First-principles data

formula	symmetry	system	expt.	theory	remark	result
orthorhombic ordered Sn0.4Ge0.2Si0.4	Imm2	[100] axis strained uniaxially by -1.2%	-	r2SCAN meta-GGA	-	lattice constant a 4.102 Å; lattice constant b 4.211 Å; lattice constant c 30.04 Å; density 4.687 g/cm³; mean distance to the nearest neighbour 2.502 Å; shortest distance from Sn to its first shell of neighbours 2.584 Å
rhombohedral ordered Mg0.25Zn0.75S0.75Se0.25	R3m	-	-	DFT-LDA	-	computed smallest direct gap 1.469 eV
shandite-type Co3Sn2S2	-	(10-10) plane strained biaxially by +4.5%, remaining dimensions unchanged	unstrained Co3Sn2S2 (shandite, R-3m): saturation moment per atom = 0.12 μB (single crystal, 5 K, VSM hysteresis loop with fit)	DFT (PBE)	-	net moment 0.14 μB per atom
orthorhombic Sc2In3AlN6	Amm2	[010] axis strained uniaxially by +1.5%	-	DFT (PBEsol)	-	lattice constant a 4.512 Å; lattice constant b 4.621 Å; lattice constant c 13.37 Å; density 6.500 g/cm³; mean distance to the nearest neighbour 2.161 Å; shortest distance from In to its first shell of neighbours 2.222 Å
orthorhombic Fe3Ni2	Immm	-	Fe0.6Ni0.4 (alloy, Fm-3m): saturation moment per atom = 1.673 μB (5 K, SQUID magnetometry)	PW91	-	net moment 1.79 μB per atom
TaNbC2	R-3m	at 5 GPa	-	DFT (PBE)	-	density 11.19 g/cm³; mean distance to the nearest neighbour 2.223 Å; shortest distance from Nb to another atom 2.235 Å
trigonal ordered Mg0.5Zn0.5S0.75Se0.25	P3m1	-	-	r2SCAN meta-GGA	-	bulk modulus 65 GPa
YVSe4	P-6m2	on the lattice of BiVSe4	-	optB88-vdW	doubtful	density of states at the Fermi level 0.785 states/eV per atom
orthorhombic Ta2NbP3	Amm2	-	-	r²SCAN+rVV10+SOC	-	computed band gap 0.00 eV
infinite-layer CaCoO2	P4/mmm	-	-	DFT (PBE)	-	density 4.643 g/cm³; mean distance to the nearest neighbour 2.053 Å; lattice constant a 3.809 Å; lattice constant c 3.230 Å; mean distance from the Co site to its 4 nearest neighbours 1.904 Å
ReO3-type AlF3	-	+3% strain along the [001] axis, no transverse cell relaxation	unstrained AlF3 (R-3c): band gap = 11.0 eV (approximate value)	HSE06@PBE	-	computed smallest direct gap 10.39 eV
monoclinic ordered Sc0.5In0.5N	C2/c	-	-	DFT (PBE)	-	energy of formation -0.76 eV per atom
HfPtS4	P2/m	+3% uniaxial strain along [100]	-	GW (G0W0 from PBE)	-	computed band gap 1.53 eV
monoclinic ordered Sn0.625Ge0.375O	Cm	P = 0.5 GPa	-	HSE06@PBE	-	computed smallest direct gap 2.421 eV
orthorhombic ordered In0.5Ga0.5P0.5As0.5	Pmm2	-	-	MACE-MPA-0 (machine-learned potential)	-	energy of formation -0.29 eV per atom
triclinic Ag2CO3	P-1	lattice fixed to that of Na2CO3	-	DFT (PBE)	-	hole mass (harmonic mean over directions) 1.351 m_e